Computed values

DFT-PBE gives the (100) surface of VOTe in Cmmm (9.6 Å film) a calculated electronic band gap of 0.0 eV.
HSE06@PBE predicts that a (100) slab of zirconium oxide (ZrO2) in Pca21, #29 (10.5-Å-thick slab) (remark: doubtful: the cells may differ in a second way, such as a distortion that only some of them made, so their differences needn't come from the stated change) has a calculated electronic band gap of 5.5 eV. Experimentally, bulk ZrO2 (phase not stated) has a band gap of 5.8 eV (indirect).
DFT (LDA) gives a (110) slab of cobalt nickel silicide (CoNiSi4) in I41/amd, #141 (3.8-Å-thick slab) a calculated electronic band gap of 0.0 eV.
PBE0@PBE gives a (110) surface slab of aluminum nitride (AlN) (about 9 Å thick, with gallium in place of the outermost aluminum) a calculated electronic band gap of 2.2 eV.
PBE+D3(BJ) predicts that the (11-20) surface of CuPt-ordered InAlP2 in R3m (8.1 Å film) has a calculated electronic band gap of 1.5 eV. In the lab, Al0.5In0.5P (alloy, F-43m) shows a smallest direct gap of 2.61 eV (film, 6e+17 carriers per cm³, p-type cladding layer in laser structure, photoreflectance).
DFT-PBE predicts that ordered Cs0.5Rb0.5O(100) surface in Imm2, #44 (4.2-Å-thick slab) has a calculated electronic band gap of 1.0 eV.
DFT (LDA) predicts that a free-standing 2D crystal of rucklidgeite (PbBi2Te4) in R-3m, #166 (layer count 1) has a calculated electronic band gap of 0.9 eV. Measurements on PbBi2Te4 (R-3m) find a band gap of 0.23 eV (an indirect gap, at 17 K, by angle-resolved photoemission, on a single crystal).
vdW-DF gives lithium bismuth oxide (LiBiO3) in R-3c, #167 a calculated electronic band gap of 0.2 eV. As measured, LiBiO3 (Pccn) has an optical gap of 1.63 eV (diffuse reflectance).